Compound	Space group	Case	observed	Functional	Remark	Result
ordered GeTe<sub>0.5</sub>Se<sub>0.5</sub>	R3m	biaxially strained by -1% in the (0001) plane	-	CHGNet 0.3.0 (machine-learned potential)	-	atomic volume 26 Å³ per atom
AlCuO<sub>2</sub>	P3m1	-	-	SevenNet-0 (machine-learned potential)	-	G<sub>H</sub> 25.08 GPa; VRH-averaged elastic modulus E 70.24 GPa; C11 184.1 GPa; C12 106.9 GPa; C13 85.97 GPa; C33 144.2 GPa
GaAl<sub>2</sub>In<sub>3</sub>Se<sub>6</sub>	-	sheet	-	LDA	doubtful	IP 6.3 eV
VY<sub>2</sub>PO<sub>8</sub>	I-4m2	biaxially strained by -2% in the (001) plane	-	r2SCAN	-	strain perpendicular to the (001) plane 1.166 %
wurtzite AlAs	P63mc	on the lattice of GaAs	unstrained AlAs (zincblende, F-43m): bulk modulus 77 GPa	PBE+D3(BJ)	-	K<sub>0</sub> 69 GPa
Li<sub>6</sub>SiWS<sub>8</sub>	P-42m	-	-	RPBE	-	atomic volume 29 Å³ per atom
SnGe2C3	Imm2	-	-	PET-MAD-S 1.6 (machine-learned potential)	-	ΔE<sub>f</sub> 0.5 eV per atom
SnZnO<sub>2</sub>	P4/nmm	-	-	rev-vdW-DF2	-	lowest q = 0 optical phonon frequency ν<sub>opt</sub> (minus sign if imaginary) -134.7 cm⁻¹
MoTaS<sub>2</sub>Se<sub>2</sub>	P-6m2	-	-	LDA	doubtful: the average over energy may be far from the value at the Fermi level itself, and can even change the other way	density of electronic states g(E) within roughly 0.2 eV on either side of the Fermi level 0.455 states/eV per atom
ordered In<sub>0.8</sub>Al<sub>0.2</sub>As<sub>0.2</sub>Sb<sub>0.8</sub>	R3m	-	-	PBE	-	ρ 5.151 g cm⁻³; avg. NN distance r<sub>NN</sub> 2.760 Å; a 4.571 Å; c lattice constant 56.02 Å; avg. NN distance at the Al site (4 neighbors) 2.746 Å
LuTaO4	P-4m2	-	LuTaO4 (P2/c): volume 11.92 Å³/atom (diffraction)	PBE	-	atomic volume 11 Å³ per atom
NbZrCN	P3m1	-	-	PBE	-	ρ 7.429 g cm⁻³; avg. NN distance r<sub>NN</sub> 2.249 Å; a 3.149 Å; c lattice constant 5.469 Å; avg. NN distance at the Zr site (6 neighbors) 2.309 Å
CuCoCr<sub>6</sub>	P-6m2	-	-	PBE	-	computed bandgap energy 0.0 eV
ReW<sub>3</sub>S<sub>4</sub>Se<sub>4</sub>	P3m1	-	-	r²SCAN+D3(BJ)	-	density of electronic states g(E) within roughly 0.4 eV on either side of the Fermi level 0.240 states/eV per atom
ordered W<sub>0.5</sub>Mo<sub>0.5</sub>N	Cc	biaxially strained by +1.5% in the (010) plane	-	MACE-MPA-0 (machine-learned potential)	doubtful	atomic volume 10 Å³ per atom
Nb<sub>5</sub>Te<sub>4</sub>	I4/m	-	volume 21.63 Å³/atom (diffraction)	r2SCAN	-	atomic volume 22 Å³ per atom